Simulation summary

crystal & space group & system & theory & result & experimental value \\
\hline
copper gallium disulfide (CuGaS$_{2}$) & P3m1 & -1% biaxial strain parallel to (10-10) & PBE & cell length c 6.166 Å; ρ 4.255 g/cm^3; mean nearest-neighbour (NN) spacing 2.260 Å; minimum first-shell coordination distance d$_{min}$ of S 2.220 Å; maximum first-shell S–neighbour separation r$_{max}$ 2.427 Å; out-of-plane strain normal to (10-10) 0.909 % & unstrained CuGaS2 (gallite, I-42d): density = 4.4 g/cm³ (calculated from crystal cell) \\
antifluorite magnesium plumbide & - & at 8 gigapascals & MS2 & volume per atom 23 Å3/atom & Mg2Pb (Fm-3m) at ambient pressure: volume = 26.62 Å³/atom (diffraction) \\
KFeSe2 & C2/c & +2% biaxial strain in the (001) plane & PBEsol+U & magnetization M 0.0 μ_B/atom & - \\
wurtzite cadmium telluride & P6$_{3}$mc & - & LDA & calculated bandgap energy 0.7 eV & CdTe (P63mc): band gap = 1.47 eV (film, UV-Vis absorption) \\
PbZnS2 & P-6m2 & - & rev-vdW-DF2 & enthalpy of formation -0.5 eV atom⁻¹ & - \\
cubic cadmium(II) fluoride & - & at 8 gigapascals & r²SCAN & effective mass of electrons 0.40 m_e & CdF2 (Fm-3m) at ambient pressure: electron mass = 0.4 m_e \\
tantala (Ta$_{2}$O$_{5}$) & Cm & -0.8% axial strain in the [001] direction & SevenNet-0 (machine-learned potential) & strain energy per atom 0.642 meV atom⁻¹; uniaxial tensile stress (negative in compression) -1.924 GPa & - \\
tantalum phosphide (TaP) & Fm-3m & - & optB88-vdW & volume per atom 16 Å3/atom & - \\
STe$_{7}$W$_{4}$ & P3m1 & - & rev-vdW-DF2 & volume per atom 24 Å3/atom & - \\
Hf$_{2}$S$_{3}$Se$_{3}$Ti & - & ultrathin sheet & HSE06 & calculated bandgap energy 1.2 eV & - \\
MgO$_{6}$Sn$_{2}$Zn & R3 & - & BLYP & volume per atom 12 Å3/atom & - \\
NbO$_{8}$SbSr$_{4}$ & C2/m & - & PBE & enthalpy of formation -2.5 eV atom⁻¹ & - \\
SSb$_{2}$Te$_{2}$ & R3m & +0.75% biaxial strain parallel to (0001) & PBE+D3(BJ) & strain energy per atom 0.796 meV atom⁻¹; mean in-plane stress (negative in compression) 0.594 GPa & - \\
Co3Pd3In2Bi2 & Pmm2 & - & PBEsol & volume per atom 18 Å3/atom & - \\
PtSi2C2Sn & Imm2 & +2% uniaxial strain along [100] & optB88-vdW & strain energy per atom 4.744 meV atom⁻¹; uniaxial tensile stress (negative in compression) 5.364 GPa & - \\
Cd2SSe & P3m1 & - & PW91 & volume per atom 28 Å3/atom & - \\
magnesium silicon nitride (MgSiN$_{2}$) & R3m & +3% biaxial strain parallel to (0001) & PBE & volume per atom 12 Å3/atom & - \\
iridium monosilicide (IrSi) & P2$_{1}$3 & - & HSE06 & calculated bandgap energy 0.0 eV & - \\
ClLaLuP & R3m & - & PBE & calculated bandgap energy 0.0 eV & - \\
titanium (Ti) & P6/mmm & +0.8% biaxial strain parallel to (11-20) & LDA & lowest ω$_{opt}$(Γ) (< 0 if imaginary) 131.4 cm⁻¹ & - \\
SSeSn & - & ultrathin sheet, uniaxial strain of -1.2% parallel to the shortest primitive vector & PBEsol & calculated lowest direct band-gap energy E$_{dir}$ 1.355 eV & - \\
Si$_{3}$Ta$_{2}$Zr$_{3}$ & P6$_{3}$/mcm & - & revTPSS & D(E) averaged from about 0.4 eV below to about 0.4 eV above E$_{F}$ 0.545 states/eV per atom & - \\
TiVP2 & Imm2 & +2.4% biaxial strain in the (010) plane & PBE & D(E) averaged from about 0.2 eV below to about 0.2 eV above E$_{F}$ 0.863 states/eV per atom; Fermi-surface average of v$_{F}$ 1.846 10⁵ m/s; spin polarization around the Fermi energy -20.87 %; maximum site-projected spin moment 0.233 μB; strain energy per atom 10.05 meV atom⁻¹; mean in-plane stress (negative in compression) 5.001 GPa & - \\
PtNiGe & P3m1 & - & PBE & ρ$_{0}$ × λ (∥ c) 12.09 10⁻¹⁶ Ω m² & - \\
BaSrHfZrO6 & F-43m & +2% biaxial strain in the (001) plane & PBE & calculated lowest direct band-gap energy E$_{dir}$ 3.254 eV & - \\
Fe$_{5}$GeNiSn & Amm2 & - & PBE & magnetization M 1.5 μ_B/atom & - \\
cubic potassium hexabromostannate & Fm-3m & - & PET-OMAD-S (machine-learned potential) & volume per atom 32 Å3/atom & - \\
copper scandium oxide (CuScO$_{2}$) & P6$_{3}$/mmc & using the CuGaO$_{2}$ cell parameters & PBE & lowest ω$_{opt}$(Γ) (< 0 if imaginary) 26.74 cm⁻¹; average ε$_{∞}$ 6.393; direction-averaged n(0) 2.528; extraordinary minus ordinary refractive index -0.164 & - \\
Al$_{2}$GaIn$_{4}$Sb$_{7}$ & R3m & - & LDA & enthalpy of formation -0.1 eV atom⁻¹ & - \\
FeB-type zirconium monosilicide & - & - & PBEsol & ρ 5.723 g/cm^3; mean nearest-neighbour (NN) spacing 2.589 Å; lattice constant a 6.949 Å; unit cell dimension b 3.774 Å; cell length c 5.279 Å; ⟨d⟩ from the Zr site to its 7 NNs 2.769 Å & density = 5.56 g/cm³ (B27 orthorhombic), a = 6.993, b = 3.784, c = 5.3 Å (powder, Debye-Scherrer XRD, on the paper's own axes) \\
AlAsInP & Pmm2 & using the InAlPSb cell parameters & PBE & bulk modulus K 36 GPa & - \\
EuPd$_{2}$Si$_{2}$ & I4/mmm & - & PBEsol & magnetization M 1.4 μ_B/atom & - \\